Calculated properties

Formula; Symmetry; Case; Method; Average volume per atom [Å3/atom]; observed
Ba10MgCd; I4/mmm; -; HSE06; 58.8; -
tantalum molybdenum nitride (TaMoN₂); Cmc2₁; -; GGA-PBEsol; 10.3; -
B3N2P; C222; at 6 GPa; PET-MAD-S 1.6 (machine-learned potential); 7.7; -
CaAl2C2; P-3m1; at 4 GPa; optPBE-vdW; 12.8; -
barium hafnium tantalum oxide (Ba₂HfTaO₆); Fm3̄m; -; mBEEF; 14.0; -
Y2AuCuGe2; P3m1; -; GGA-PBEsol; 19.3; -
Ta2Nb; I4/mmm; -; HSE03+SOC; 18.0; -
CaSnWO6; P312; -; r²SCAN; 13.4; -
rock-salt MgSe; Fm-3m; at 6 GPa; PET-OMAD-S (machine-learned potential); 18.7; -
lanthanum hafnium oxide (La₂Hf₂O₇); C2/m; -; MACE-MPA-0+D3(BJ) (machine-learned potential); 18.0; -
Ba-Au-Zn-Sn compound BaAuZn₂Sn; I4mm; -; HISS; 24.3; -
scandium tantalum nitride (Sc₃TaN₄); Cmmm; -; optB88-vdW; 11.1; -
V3Cr2W7; Immm; -; SevenNet-0 (machine-learned potential); 14.7; -
magnesium vanadium oxide (MgV₂O₆); C2/m; pressure: 8 GPa; GGA-PBEsol; 10.2; MgV2O6 (C2/m) at ambient pressure: volume 11.28 Å³/atom (diffraction)
Al-Y-Ga-Sn compound AlYGaSn; Pmmm; -; r²SCAN+rVV10; 21.2; -
CdHg2MgTe4; I-4; -; r²SCAN; 35.0; -
tantalum tungsten nitride (TaWN₂); P31m; -; HSE06; 11.0; -
IrPtCu2Al4; Cmm2; -; r²SCAN+SOC; 13.5; -
Zn2Ge2P3Sb; C2; -3.6% uniaxial strain along [010]; r²SCAN; 21.5; -
antifluorite Rb₂Te; -; -; GGA-PBEsol; 50.1; -
Nb2GaC; R-3m; -; optB86b-vdW; 14.5; -
yttrium aluminum carbide (Y₃AlC); Pm3̄m; -; r²SCAN-L; 23.0; -
ordered In₀.₅Ga₀.₅Se; P3m1; pressure: 0.5 GPa; vdW-DF3-opt1; 26.0; -
AgCuMgSiTe₄; I4̄; -; GGA-PBEsol; 28.7; -